Computed values

r2SCAN meta-GGA run on trigonal Al3Cu4PtNi2 (P3m1, trigonal), under an applied pressure of 4 GPa finished: cell volume per atom = 13 Å³/atom
rev-vdW-DF2 run on trigonal WHf2S2Se4 (P3m1, trigonal) finished: ρ = 7.633 g/cm^3, average nearest-neighbor distance = 2.574 Å, cell length a = 3.575 Å, c-axis lattice parameter = 18.09 Å, average W-site bond length (6 nearest neighbors) = 2.536 Å
DFT (PBEsol) run on trigonal CdPb5SeTe5 (P3m1, trigonal), biaxial ε∥ = -2.4%, (0001) plane finished: calculated minimum direct band gap = 0.623 eV
r2SCAN meta-GGA run on L1₁-ordered CuPt, -1.5% uniaxial strain parallel to [11-20] finished: c-axis lattice parameter = 12.86 Å, ρ = 15.82 g/cm^3, average nearest-neighbor distance = 2.651 Å, minimum first-shell distance around Cu = 2.651 Å, maximum first-shell bond length around copper = 2.717 Å, mean strain normal to the load axis = 0.466 % [lab value: unstrained CuPt (L1_1 (rhombohedral, ordered), R-3m): a = 2.7, c = 12.9 Å; unstrained CuPt (hongshiite, R-3m): density 15.75 g/cm³]
AM05 run on tetragonal BiPbSe2F (P4/nmm, tetragonal), in the BaBiSe2F lattice finished: hole conductivity effective mass (directional harmonic mean) = 0.511 m₀
r2SCAN meta-GGA run on CrPt2Cd (P4/mmm), -2.4% uniaxial strain along [110] finished: mean strain normal to the load axis = 0.863 %
HSE06 hybrid DFT run on tetragonal Ni2SrSiGe (I4mm, tetragonal) finished: average DOS within approximately ±0.2 eV of the Fermi level = 0.415 states/eV per atom, GH = 41.53 GPa, VRH Young's modulus = 102.4 GPa, second-order elastic constant C11 = 179.2 GPa, second-order elastic constant C12 = 13.24 GPa, second-order elastic constant C13 = 34.92 GPa
rev-vdW-DF2 run on TiSn2Pt2Se10 (P3m1) finished: cell volume per atom = 23 Å³/atom
DFT-LDA run on cubic Fe2CuSi (Fm-3m, cubic) finished: heat of formation = -0.2 eV/atom
WC run on Zr2MnRh (Cmmm) finished: average DOS within approximately ±0.2 eV of the Fermi level = 0.454 states/eV per atom
PET-MAD-S 1.6 (machine-learned potential) run on monoclinic Ca2N2Br (C2/c, monoclinic) finished: heat of formation = -1.3 eV/atom
rSCAN run on RuIrO4 (Cmmm), +3% uniaxial strain along [010], other dimensions held finished: average DOS within approximately ±0.2 eV of the Fermi level = 0.470 states/eV per atom, strain energy = 13.71 meV per atom, σ (uniaxial, tension positive) = 13.90 GPa
r2SCAN+D3(BJ) run on orthorhombic mercury dibromide (Cmc21, orthorhombic), under an applied pressure of 3 GPa (remark: doubtful) finished: cell length b = 6.864 Å, volumetric change = -16.63 % [lab value: HgBr2 (Cmc21): a = 4.628, b = 6.802, c = 12.476 Å (on the paper's own axes)]
PET-OMat-S (machine-learned potential) run on tetragonal Ag4Sc5Si (P4/mmm, tetragonal) finished: bulk elastic modulus = 80 GPa
HSE06 hybrid DFT run on monoclinic Ta2Sn2O7 (C2/m, monoclinic), biaxial ε∥ = +1%, (001) plane finished: calculated minimum direct band gap = 2.899 eV
DFT (PBEsol) run on Co2PtPd (P4/mmm), no spin finished: cell volume per atom = 12 Å³/atom
DFT (PBEsol) run on Mn6SiGeC2 (I-42m), +3% biaxial strain in the (001) plane (remark: doubtful) finished: cell volume per atom = 11 Å³/atom
DFT-LDA run on AuPd4NiSn2 (Amm2) (remark: doubtful: it includes the strain energy of another functional's geometry) finished: heat of formation = -0.3 eV/atom
CHGNet 0.3.0 (machine-learned potential) run on La2NiCdO6 (R-3) finished: bulk elastic modulus = 132 GPa
r2SCAN meta-GGA run on La2Pd2Tl (P4/mbm), at 3 GPa (remark: doubtful) finished: average DOS within approximately ±0.2 eV of the Fermi level = 0.499 states/eV per atom
r2SCAN meta-GGA run on C6H7NS3 (P21/m) finished: ⟨ε∞⟩ = 3.088, directionally averaged long-wavelength refractive index = 1.757
evGW0@PBEsol run on trigonal Sn4ZrS7Se3 (P3m1, trigonal) finished: calculated minimum direct band gap = 2.011 eV
LAK run on orthorhombic Ru2MoB4 (Immm, orthorhombic) finished: average DOS within approximately ±0.2 eV of the Fermi level = 0.439 states/eV per atom
DFT (PBEsol) run on Sr4Pd2Au (R-3m) finished: cell volume per atom = 29 Å³/atom
DFT (PBEsol) run on tetragonal AgHfGe2 (P4/nmm, tetragonal) finished: softest optical mode frequency at q = 0 (negative if unstable) = 75.01 1/cm
r2SCAN+D3(BJ) run on C10H4Br2N4S4 (P21/c) (remark: without LO-TO splitting) finished: highest Γ-point phonon frequency = 3224 1/cm
DFT (PBEsol) run on orthorhombic Cu4RbFr3 (Pmmm, orthorhombic), (001)-plane biaxial strain: +1%, cell clamped out of plane finished: calculated band gap = 0.0 eV
r2SCAN meta-GGA run on hexagonal Pt2YSi (P63/mmc, hexagonal) finished: heat of formation = -1.2 eV/atom
EAM (force field) run on TaTiCo6 (Pmm2), -1% biaxial strain in the (001) plane finished: cell volume per atom = 12 Å³/atom
r2SCAN meta-GGA run on MgIn2S3 (P-3m1) finished: heat of formation = -0.9 eV/atom
HSE06+D3(BJ) run on trigonal Sr2TeCl2 (P-3m1, trigonal) finished: cell volume per atom = 31 Å³/atom
r2SCAN meta-GGA run on rhombohedral AlInSc3N5 (R3m, rhombohedral), under an applied pressure of 6 GPa finished: cell length a = 3.135 Å, c-axis lattice parameter = 38.02 Å, ρ = 5.337 g/cm^3, average nearest-neighbor distance = 2.191 Å, minimum first-shell distance around Sc = 2.204 Å, maximum first-shell bond length around scandium = 2.229 Å